According to r2SCAN, WNi$_{5}$Cu$_{3}$ in Pmmn has a bulk modulus B of 219 GPa.

According to r2SCAN, TiCoSb in Pnma has a mass density of 7.76 g/cm^3, a formation energy ΔE$_{cp}$ relative to the most competing phases of 299 meV/atom, an E$_{coh}$ per atom of 4.34 eV/atom and a D(E$_{F}$) of 0.52 per eV per atom.

According to r2SCAN+U, a neutral vacant O site (Va$_\text{O}$) in VSbO$_{5}$ in C2/c has a M$_{tot}$(with vacancy) − M$_{tot}$(pristine) of 0.00 μB.

At the r2SCAN level, Sc$_{5}$As$_{3}$Se$_{2}$ in P-3m1 shows a mass density of 4.89 g/cm^3, a formation energy ΔE$_{cp}$ relative to the most competing phases of 27 meV/atom, an E$_{coh}$ per atom of 5.09 eV/atom and a D(E$_{F}$) of 0.40 per eV per atom.

According to r2SCAN+D4, SbTe$_{5}$ in P-3m1 has an atomic volume of 33.1 Å³ per atom.

According to r2SCAN+rVV10, without spin-orbit coupling, over all directions, GeSi$_{2}$O$_{6}$ in P4$_{2}$/mnm has a conduction-band effective mass of 0.44 m_0.

At the HSE06 level, cubic La$_{2}$O$_{3}$ shows a net magnetic moment μ of 0.00 μB/atom.

According to r2SCAN+rVV10, GaAl$_{5}$Sb$_{4}$As$_{2}$ in P-4m2 has a net magnetic moment μ of 0.00 μB/atom.

Experiment gives AgTaO3 (R3c) a volume of 12.10 Å³/atom (diffraction). At the r2SCAN level, AgTaO$_{3}$ in R-3c shows an atomic volume of 12.1 Å³ per atom.

According to r2SCAN, W$_{7}$As$_{2}$ in I4/mmm has a mass density of 15.70 g/cm^3, a formation energy ΔE$_{cp}$ relative to the most competing phases of 107 meV/atom, an E$_{coh}$ per atom of 6.76 eV/atom and a D(E$_{F}$) of 0.54 per eV per atom.

Measurements on GaTe (C2/m) find a band gap of 1.69 eV (298 K). According to G0W0 with spin-orbit coupling, GaTe in R-3m has a calculated electronic band gap of 1.01 eV.

At the r2SCAN level, NbNi$_{6}$Si in Pm-3m shows a mass density of 8.73 g/cm^3, a formation energy ΔE$_{cp}$ relative to the most competing phases of 56 meV/atom, an E$_{coh}$ per atom of 5.18 eV/atom and a D(E$_{F}$) of 0.50 per eV per atom.

At the r2SCAN level, Ni$_{2}$Cu$_{5}$Sn$_{6}$Sb$_{2}$ in P-3m1 shows a ΔE$_{f}$ of -0.03 eV/atom.

At the HSE06 level, RbCuHfS$_{3}$ in Cmcm (elements: metals) shows a minimum anti-site pair energy of 2.09 eV.

At the r2SCAN level, MoSn$_{16}$Ge$_{8}$Si$_{7}$ in P-4 shows a mass density of 5.09 g/cm^3, a formation energy ΔE$_{cp}$ relative to the most competing phases of 230 meV/atom and an E$_{coh}$ per atom of 3.61 eV/atom.

At the r2SCAN level, the Ta$_{2}$NbOs$_{2}$ (110) surface in I4/mmm shows an E$_{surf}$ of 2.61 J/m².

At the r2SCAN level, Ti$_{3}$SiO in Cmcm shows a bulk modulus B of 182 GPa.

According to r2SCAN+rVV10, Sc$_{2}$AlSb$_{3}$O$_{12}$ in P2$_{1}$/c has a mass density of 5.54 g/cm^3, a formation energy ΔE$_{cp}$ relative to the most competing phases of 20 meV/atom and an E$_{coh}$ per atom of 5.57 eV/atom.

According to r2SCAN, Cs$_{2}$BaZn$_{4}$Ga$_{4}$Sb$_{8}$O$_{32}$ in P-4 has a calculated E$_{g}$ (direct) of 2.30 eV.

At the r2SCAN level, Hf$_{2}$Ta$_{4}$Rh$_{7}$Sb$_{7}$ in P1 shows a mass density of 10.68 g/cm^3, a formation energy ΔE$_{cp}$ relative to the most competing phases of 6 meV/atom and an E$_{coh}$ per atom of 5.72 eV/atom.

According to r2SCAN, Bi$_{2}$Ni$_{2}$O$_{7}$ in Fd-3m has an atomic volume of 11.6 Å³ per atom.

According to r2SCAN+rVV10, LiSn$_{2}$As$_{2}$ in R-3m has a shear modulus of 19 GPa and an E-modulus of 49 GPa.

According to r2SCAN, Sr$_{4}$CuSbTe$_{3}$ in P6$_{3}$/mmc has an electronic dielectric permittivity ε$_{el}$ (r2SCAN meta-GGA) of 7.21.

According to r2SCAN, Ga$_{7}$TcSi$_{7}$O$_{24}$(PO$_{4}$) in P1 has a bulk modulus B of 113 GPa.

At the HSE06 level, CsMgSiTe$_{3}$ in Pbcn shows a calculated E$_{g}$ (direct) of 2.75 eV.

At the r2SCAN level, the TiTa$_{2}$WP$_{4}$ (015) surface in Pmm2 shows an E$_{surf}$ of 2.28 J/m².

At the r2SCAN level, the Er$_{5}$Pd$_{2}$Cu$_{2}$ (001) surface in I4/mmm shows an E$_{surf}$ of 0.95 J/m².

According to r2SCAN+rVV10, YThAsO$_{2}$ in C2/m has a shear modulus of 72 GPa and an E-modulus of 183 GPa.

According to HSE06, Mg$_{2}$CdZnS$_{4}$ in Pmn2$_{1}$ has a calculated electronic band gap of 3.55 eV.

According to r2SCAN, the HfZr$_{2}$Si (210) surface in P4$_{2}$/n has an E$_{surf}$ of 2.03 J/m².

According to HSE06, TaBO$_{4}$ in I4$_{1}$/a has a calculated electronic band gap of 4.74 eV.

At the r2SCAN+U level, Sr$_{2}$ZnNiO$_{5}$ in P-62m shows a net magnetic moment μ of 0.00 μB/atom.